[PBE0] sodium bismuth sulfide (NaBiS2) (R-3m), pressurized to 3 GPa: computed lowest direct bandgap = 2.864 eV [expt.: NaBiS2 (alloy, Fm-3m): band gap = 1.4 eV (nanostructure, optical absorption)]
[PBE] glaserite-type K1.5Na0.5CrO4, pressurized to 3 GPa: change in cell volume = -8.159 %
[HSE06] YSc2InN4 (P4mm): computed lowest direct bandgap = 1.459 eV
[GFN1-xTB (tight binding)] ordered Si0.5Ge0.25Sn0.25 (P-4m2), -1% [001] uniaxial strain: lowest optical-branch frequency at the BZ center (negative for an imaginary mode) = 38.21 cm^-1
[AM05] AlB2-type lutetium diboride, (0001) plane strained biaxially by -1%: electronic DOS in a window of about ±0.2 eV centered on the Fermi energy = 0.301 states/eV per atom, average vF = 6.884 10⁵ m/s
[LDA] zinc silicon nitride (ZnSiN2) (P3m1): effective mass of electrons = 0.27 m0
[CHGNet 0.3.0 (machine-learned potential)] Co3O4 (Fd-3m), +3% biaxial strain in the (001) plane: strain energy per atom = 5.479 meV per atom, mean in-plane stress σ∥ (positive = tensile) = 2.697 GPa
[PBEsol] Pt5InP (P4/mmm), -1.5% biaxial strain in the (001) plane: cell length a = 3.891 Å, cell length c = 7.078 Å, density = 17.37 g/cc, average nearest-neighbor distance ⟨dNN⟩ = 2.511 Å, shortest center-to-vertex distance in the In coordination polyhedron = 2.751 Å, longest In–X distance (X = first-shell neighbor) = 2.869 Å [expt.: unstrained Pt5InP (tetragonal, P4/mmm): a = 3.93, c = 6.95 Å]
[PBE] Hg6SeTe5 (P-3m1): ΔEf = -0.17 eV atom⁻¹
[PBE] ordered Ga0.75Al0.25P0.75As0.25 (Cm), (001) plane strained biaxially by +1.6%: computed lowest direct bandgap = 1.271 eV
[PBE] YGe2SbS5, sheet (remark: doubtful): ionization potential (IP) = 5.65 eV
[MACE-MPA-0 (machine-learned potential)] RhCo3 (Pm-3m): ΔEf = 0.05 eV atom⁻¹
[PBE] ordered Sn0.125Si0.375Ge0.5 (P-43m), (001) plane strained biaxially by -2%: lowest optical-branch frequency at the BZ center (negative for an imaginary mode) = 67.73 cm^-1
[PBEsol] Zn3SSe2 (I-4m2) (remark: without LO-TO splitting): highest Γ-point phonon frequency = 295 cm^-1
[PET-OMat-S+D3(BJ) (machine-learned potential)] RbCuTiN2 (P-4m2), (110) plane strained biaxially by +1.6%: strain energy per atom = 4.856 meV per atom, mean in-plane stress σ∥ (positive = tensile) = 2.856 GPa
[PBE] SiGe (P63/mmc): mean atomic volume = 18.4 Å³ per atom
[MS2] tin telluride (SnTe) (P63/mmc), starting model isostructural with NiAs: electronic DOS in a window of about ±0.2 eV centered on the Fermi energy = 0.188 states/eV per atom, average vF = 6.144 10⁵ m/s
[r²SCAN+rVV10] antifluorite sodium telluride: mean atomic volume = 31.8 Å³ per atom [expt.: volume = 32.42 Å³/atom (diffraction)]
[PBE] ordered Pt2Ge0.5Si0.5 (P-6m2): mean atomic volume = 15.6 Å³ per atom
[r²SCAN+rVV10] WTiSe2Te2 (P-6m2), (0001) plane strained biaxially by +1.5% (remark: doubtful: the average over energy may be far from the value at the Fermi level itself, and can even change the other way): electronic DOS in a window of about ±0.2 eV centered on the Fermi energy = 0.487 states/eV per atom
[r2SCAN] Zr2CSn MAX phase (P63/mmc): electronic DOS in a window of about ±0.2 eV centered on the Fermi energy = 0.371 states/eV per atom, arithmetic mean of the Voigt and Reuss shear moduli = 89.26 GPa, polycrystalline Young's modulus (Hill) = 220.1 GPa, C11 = 245.9 GPa, C12 = 68.86 GPa, C13 = 88.42 GPa [expt.: Young's modulus = 178 GPa]
[PBEsol] nickel oxide (NiO) (P42/mmc) (remark: without LO-TO splitting): highest Γ-point phonon frequency = 673 cm^-1 [expt.: NiO (R-3m): highest zone-centre phonon = 398.6 cm⁻¹ (295 K, infrared reflectivity)]
[r2SCAN] ordered Sc0.5Al0.5N (P4/mmm), strained +3% in shear between [100] and [001]: average nearest-neighbor distance ⟨dNN⟩ = 2.153 Å, shortest center-to-vertex distance in the Sc coordination polyhedron = 2.153 Å, longest Sc–X distance (X = first-shell neighbor) = 2.160 Å
[PET-OMat-S (machine-learned potential)] Pt3Mg3ZnSn (Pmm2) (remark: without LO-TO splitting): highest Γ-point phonon frequency = 318 cm^-1